Computed values

formula  space group  system  method  remark  result  measured
Sr3Ga2P4 (strontium gallium phosphide)  C2/c  -  DFT (PBEsol)  -  calculated largest energy gap near the Fermi level 0.992 eV; calculated energy gap between occupied and unoccupied states 0.992 eV  -
LiGeBiTe3  P3m1  -  HSE06 hybrid DFT  -  calculated largest energy gap near the Fermi level 1.349 eV; calculated energy gap between occupied and unoccupied states 1.349 eV  -
ordered In0.625Al0.375As  Pm  -  HSE06 hybrid DFT  -  calculated largest energy gap near the Fermi level 1.149 eV; calculated energy gap between occupied and unoccupied states 1.149 eV  -
Al3N2O6Sc3  C2/m  substitutional manganese impurity at the scandium site (4-fold site), 1 out of 6  r2SCANh  -  calculated largest energy gap near the Fermi level 1.957 eV; calculated energy gap between occupied and unoccupied states 1.674 eV; net spin magnetic moment per cell 4 μ_B; largest on-site spin moment 3.883 μ_B  -
La3BiO6 (lanthanum bismuth oxide)  R-3  substitutional lutetium impurity at the lanthanum site, 1 out of 12  DD-RSH-CAM  -  calculated largest energy gap near the Fermi level 4.550 eV; calculated energy gap between occupied and unoccupied states 4.550 eV  -
Ba3UAgS6  R-3c  Pa substituting for U, 1 in 4  HSE06 hybrid DFT  doubtful: the k-points may have missed a band edge, or a crossing of bands  calculated largest energy gap near the Fermi level 2.924 eV; calculated energy gap between occupied and unoccupied states 2.924 eV  -
BaO7P2Zn  P-1  substitutional antimony impurity at the zinc site, 1 out of 4  DD-RSH-CAM  -  calculated largest energy gap near the Fermi level 4.145 eV; calculated energy gap between occupied and unoccupied states 4.145 eV; net spin magnetic moment per cell 1 μ_B; largest on-site spin moment 0.242 μ_B  -
β-Mg2Si  -  substitutional antimony impurity at the silicon site, 1 out of 16  optB88-vdW  -  calculated largest energy gap near the Fermi level 0.344 eV; calculated energy gap between occupied and unoccupied states 0.000 eV  undoped Mg2Si (Fm-3m): band gap = 0.77 eV (extrapolated to 0 K)
Ge3Na2P3  P-1  substitutional barium impurity at the sodium site (12-fold site), 1 out of 8  SCAN  -  calculated largest energy gap near the Fermi level 1.188 eV; calculated energy gap between occupied and unoccupied states 0.000 eV  -
Cu2MgSSiTe3  Cm  -  r2SCAN meta-GGA  -  calculated largest energy gap near the Fermi level 1.183 eV; calculated energy gap between occupied and unoccupied states 1.183 eV  -
chalcopyrite CuAlSe2  I-42d  -  r2SCANh  -  calculated largest energy gap near the Fermi level 2.183 eV; calculated energy gap between occupied and unoccupied states 2.183 eV  band gap = 2.71 eV (chalcopyrite)
orthorhombic MgGeN2  Pna21  -  GW (G₀W₀@r2SCAN)  -  calculated largest energy gap near the Fermi level 4.392 eV; calculated energy gap between occupied and unoccupied states 4.392 eV  MgGeN2 (Pna21): band gap = 4.28 eV (film, optical transmittance)